How well do first-principles methods describe Ba3B6O11(OH)2 (Pc)?

Volume. Calculations give 11.56 Å³/atom with r2SCAN meta-GGA. In the lab it is 11.55 Å³/atom (298 K, diffraction).